Computed values

SevenNet-l3i5 (machine-learned potential) run on TaNb (Cmmm) finished: G_VRH = 13.97 GPa, E_VRH = 40.89 GPa, Poisson's ratio (Hill) = 0.463, isotropic aggregate V_P = 4.046 km/s, isotropic aggregate V_S = 1.061 km/s, elastic-constant Debye temperature T_D = 136.8 K; vs observed: TaNb (alloy, Im-3m): Debye temperature 260 K (calorimetric, low-temperature specific heat)
PBEsol run on InGa2P3 (P3m1) finished: G_VRH = 43.59 GPa, E_VRH = 109.9 GPa, elastic modulus C11 = 140.2 GPa, elastic modulus C12 = 46.08 GPa, elastic modulus C13 = 39.76 GPa
PET-OMat-S (machine-learned potential) run on Ge2HfN4 (Cc) finished: G_VRH = 89.94 GPa, E_VRH = 222.9 GPa, Poisson's ratio (Hill) = 0.239, isotropic aggregate V_P = 5.922 km/s, isotropic aggregate V_S = 3.467 km/s, elastic-constant Debye temperature T_D = 499.4 K
MACE-MPA-0 (machine-learned potential) run on Fe2CoNi (P3m1) finished: G_VRH = 48.65 GPa, E_VRH = 132.5 GPa, elastic modulus C11 = 226.5 GPa, elastic modulus C12 = 152.6 GPa, elastic modulus C13 = 91.87 GPa, elastic modulus C33 = 319.2 GPa
SevenNet-l3i5 (machine-learned potential) run on Na2OsSe4 (P-62m) finished: G_VRH = 9.06 GPa, E_VRH = 24.59 GPa, elastic modulus C11 = 43.54 GPa, elastic modulus C12 = 28.47 GPa, elastic modulus C13 = 21.33 GPa, elastic modulus C33 = 33.40 GPa
PET-OMAD-S (machine-learned potential) run on ferroelectric LiNbO3 finished: G_VRH = 68.97 GPa, E_VRH = 171.3 GPa, elastic modulus C11 = 201.1 GPa, elastic modulus C12 = 49.80 GPa, elastic modulus C13 = 67.76 GPa, elastic modulus C33 = 226.4 GPa; vs observed: shear modulus 68 GPa, Young's modulus 170 GPa, C11 202 GPa (single crystal, 298 K), C12 55 GPa (single crystal, 298 K), C13 74.9 GPa (single crystal, congruent composition), C33 241.3 GPa (single crystal, congruent composition)
PET-MAD-S 1.6 (machine-learned potential) run on WRu3N4 (P-3m1) finished: G_VRH = 63.85 GPa, E_VRH = 173.8 GPa, elastic modulus C11 = 327.9 GPa, elastic modulus C12 = 233.6 GPa, elastic modulus C13 = 87.16 GPa, elastic modulus C33 = 409.3 GPa
PET-MAD-S 1.6 (machine-learned potential) run on WTiC2 (Pmm2) finished: G_VRH = 171.0 GPa, E_VRH = 424.2 GPa, Poisson's ratio (Hill) = 0.240, isotropic aggregate V_P = 7.045 km/s, isotropic aggregate V_S = 4.120 km/s, elastic-constant Debye temperature T_D = 620.5 K
PET-OMat-S (machine-learned potential) run on ThFe2 (Fd-3m) finished: G_VRH = 13.08 GPa, E_VRH = 36.91 GPa, elastic modulus C11 = 81.95 GPa, elastic modulus C12 = 62.64 GPa, elastic modulus C44 = 16.03 GPa, Poisson's ratio (Hill) = 0.411
SevenNet-l3i5+D3(BJ) (machine-learned potential) run on Cd3ZnSe2Te2 (P3m1) finished: G_VRH = 12.20 GPa, E_VRH = 33.61 GPa, elastic modulus C11 = 61.61 GPa, elastic modulus C12 = 40.58 GPa, elastic modulus C13 = 32.83 GPa, elastic modulus C33 = 76.36 GPa
EAM (force field) run on AgPt3 (Pm-3m), in the unit cell of CuPt3 finished: G_VRH = 90.73 GPa, E_VRH = 250.6 GPa, elastic modulus C11 = 427.3 GPa, elastic modulus C12 = 314.1 GPa, elastic modulus C44 = 124.5 GPa
PET-OMat-S (machine-learned potential) run on CeYCo6B4 (P6/mmm) finished: G_VRH = 113.4 GPa, E_VRH = 286.2 GPa, elastic modulus C11 = 363.6 GPa, elastic modulus C12 = 85.40 GPa, elastic modulus C13 = 153.2 GPa, elastic modulus C33 = 289.8 GPa
PET-OMat-S (machine-learned potential) run on W3ZrN4 (P3m1) finished: G_VRH = 44.17 GPa, E_VRH = 124.9 GPa, elastic modulus C11 = 268.6 GPa, elastic modulus C12 = 188.4 GPa, elastic modulus C13 = 220.2 GPa, elastic modulus C33 = 485.5 GPa
PBE run on Sc2AlN3 (I-4m2) finished: G_VRH = 54.57 GPa, E_VRH = 146.3 GPa, elastic modulus C11 = 261.4 GPa, elastic modulus C12 = 66.12 GPa, elastic modulus C13 = 131.6 GPa
Stillinger-Weber (force field) run on CdZnTe2 (P3m1) finished: G_VRH = 20.52 GPa, E_VRH = 53.95 GPa, elastic modulus C11 = 83.19 GPa, elastic modulus C12 = 37.05 GPa, elastic modulus C13 = 30.82 GPa, elastic modulus C33 = 74.41 GPa
PBE run on SnSi7 (Pm), in the unit cell of GeSi7 finished: G_VRH = 51.67 GPa, E_VRH = 132.3 GPa